DFT results

## cubic MoC in Fm-3m
DFT-PBE results
heat of formation: 0.2 eV atom⁻¹
lab value: MoC (simple hexagonal, P-6m2): formation enthalpy -8.4 kJ/mol (298 K)

## LiBC4N4 in P-43m
DFT-r2SCAN results
heat of formation: 0.1 eV atom⁻¹

## Bi5Li2Pr4Rb4 in P-3m1, trigonal
DFT-r2SCAN results
remark: 4f moments left out
largest atomic magnetic moment: 0.02 μ_B
saturation magnetization: 0.01 T
magnitude of the spin polarisation of the Fermi-level density of states: 17 %
energetic preference for ferromagnetism over the lowest-lying alternative ordering: 7 meV per magnetic atom

## Cl2O4SSe in P1, triclinic
rev-vdW-DF2 results
volumetric mass density: 2.43 g cm⁻³

## CdK2O2 in Pbcn, orthorhombic
DFT-PBE results
V/N: 20 Å³ per atom
lab value: volume 19.20 Å³/atom (diffraction)

## ordered Cs0.5Na0.5AgTe in P-6m2, hexagonal, gap: HSE06, wavelength: 589, thickness: 500
r2SCAN+rVV10 results
computed Kane energy parameter of the lowest vertical band-to-band transition: 0.00 eV

## F6RbV in F-43m, cubic
r2SCAN+rVV10 results
V/N: 18 Å³ per atom

## Co2Na2Ni5O14 in C2, monoclinic
r2SCAN+rVV10 results
heat of formation: -1.2 eV atom⁻¹